LaIn2Bi [P4/mmm] was studied in r²SCAN, where its rigidity modulus equals 22 GPa and its elastic modulus (E) equals 59 GPa.
A Te dopant on an I site (TeI) in Bi2Br3I6Rb3 [P21/c] was studied in the study of a defect (r²SCAN+rVV10, against HSE06's band edges), where its defect formation energy for a midgap Fermi level, minimized over the allowed atomic chemical potentials equals 1.40 eV.
As3Ca2Zn2 [C2/m] was studied in r²SCAN, where its rigidity modulus equals 38 GPa and its elastic modulus (E) equals 94 GPa.
Within r²SCAN+rVV10, In36Se17TcTe18 [P3m1] is found to have a B0 of 29 GPa.
C5FTa2Ti4 [C2/m] was studied in r²SCAN, where its average volume per atom equals 10.8 A^3/atom.
Ni2Pb [P63/mmc] was studied in r²SCAN, where its net spin moment equals 0.00 μ_B/atom.
Within r²SCAN, Rh4Zn3Al [P4/mmm] is found to have a volumetric mass density of 9.95 g/cm^3, a decomposition energy ΔEd (compound minus competing phases) of 1 meV per atom, a cohesive energy of 4.37 eV per atom and a total DOS at the Fermi energy of 0.36 per eV per atom.
Within r²SCAN+rVV10, Cl24MnRh7Se36 [P1] is found to have an average volume per atom of 25.9 A^3/atom.
Within HSE06, Ga2MgN4Sn [I-42m] is found to have a calculated band-gap energy of 2.40 eV.
A (111)-oriented surface of AgCa2Cu [Amm2] was studied in PBEsol, where its surface energy γ equals 0.71 J m⁻².
When ZnGeP2 (I-42d) is measured, the electron affinity is 3.5 eV. A (110)-oriented surface of chalcopyrite-type zinc germanium phosphide was studied in r²SCAN+rVV10, where its electron affinity Eea calculated with a semilocal XC functional equals 4.03 eV and its IE (semilocal DFT) equals 5.42 eV.
Within r²SCAN, BCu32 [Pm-3m] (spin-paired calculation) is found to have a formation energy of 0.05 eV per atom.
NbSi3Ta4 [I4/mcm] was studied in r²SCAN, where its B0 equals 220 GPa.
A (010)-oriented surface of Al4Fe3Mn2 [C2/m] was studied in r²SCAN, where its surface energy γ equals 1.76 J m⁻².
Within the study of a defect in HSE06 (with r²SCAN's lattice and size correction), a Nb dopant on a Lu site (NbLu) in X2-LSO [C2/c] is found to have a depth of the defect donor level from the conduction band edge (HSE06 hybrid functional) of 2.12 eV, an EA − E_VBM of the defect (HSE06) of 5.90 eV and an ionisation energy of the defect's deepest level with respect to the nearer band edge (HSE06) of 2.97 eV.
A (01-12)-oriented surface of GaN27Sc18Y8 [P3m1] was studied in r²SCAN (remark: may be polar), where its surface energy γ equals 2.38 J m⁻².
Within r²SCAN, a (100)-oriented surface of FeMnP2 [Pmc21] is found to have an electron work function of 5.07 eV.
A neutral O vacancy (VO) in BBiNi2O10P2 [P21/m] (O-rich limit) was studied in r²SCAN+U, where its ΔEf equals 4.76 eV.
ordered AlSb0.125As0.875 [F-43m] was studied in r²SCAN, where its volumetric mass density equals 3.79 g/cm^3, its decomposition energy ΔEd (compound minus competing phases) equals 20 meV per atom and its cohesive energy equals 3.77 eV per atom.
Within r²SCAN, GeOsZr [P-62m] is found to have a volumetric mass density of 11.79 g/cm^3, a decomposition energy ΔEd (compound minus competing phases) of 21 meV per atom, a cohesive energy of 6.58 eV per atom and a total DOS at the Fermi energy of 0.44 per eV per atom.
Within r²SCAN+rVV10, BiSb3Se6 [P21/m] is found to have a rigidity modulus of 15 GPa and an elastic modulus (E) of 37 GPa.
Experiment gives MoSe0.5S1.5 (alloy, P63/mmc) an optical gap of 1.79 eV (1 layer, photoluminescence). ordered MoSe0.5S1.5 [P21/m] was studied in G0W0 with the Wannier-Mott model (from r²SCAN) (remark: estimated for the indirect exciton, with the direct one at 1.75 eV, and with the binding by the Wannier-Mott model), where its calculated optical bandgap at the G0W0/BSE level equals 1.25 eV.
Within r²SCAN, a (110)-oriented surface of BaO12Pb2S3 [P1] is found to have a surface energy γ of 0.40 J m⁻².
Within r²SCAN, a (100)-oriented surface of GeNaO5Ta [C2/c] is found to have a surface energy γ of 1.08 J m⁻².
The (110) surface of beta-brass (CuZn) [Pm-3m] was studied in RPBE (remark: relaxed again to a volume 10% larger than its try's), where its RPBE adsorption energy of O equals 0.692 eV, its ΔE_ads(OOH) at the RPBE level equals 3.51 eV and its relative adsorption energy Ead(O) − Ead(OOH) at the RPBE level equals -2.82 eV.
Within r²SCAN+U, Cd15Cu32O64Zn [I-4] is found to have an average volume per atom of 10.6 A^3/atom.
ordered Cd0.2Zn0.8O [Cc] was studied in r²SCAN, where its volumetric mass density equals 5.97 g/cm^3, its decomposition energy ΔEd (compound minus competing phases) equals 24 meV per atom and its cohesive energy equals 3.63 eV per atom.
Within PBEsol, CGa2Ti6 [P-3m1] is found to have a B0 of 132 GPa.
Within r²SCAN+U, a (2-1-12)-oriented surface of CrLaO6Te [P-31c] is found to have a surface energy γ of 1.25 J m⁻².
Within r²SCAN+U, Y4Mo4O11 [Pbam] is found to have a volumetric mass density of 6.08 g/cm^3 and a decomposition energy ΔEd (compound minus competing phases) of 107 meV per atom.
The (001) surface of CaTa2Ir2 [I4/mmm] was studied in r²SCAN, where its adsorption energy of intact CH4 (r²SCAN) equals -0.15 eV.
Within r²SCAN+rVV10, Lu2RhTl [P4/mmm] is found to have an elongation of the equilibrium crystal shape of 1, a flatness of the equilibrium crystal habit of 1.03, a Wulff area fraction of the main facet family of 45 %, a weighted surface energy of the Wulff shape of 1.30 J m⁻², a 5 nm particle formation energy of -0.483 eV per atom and a Wulff crystal sphericity of 0.95.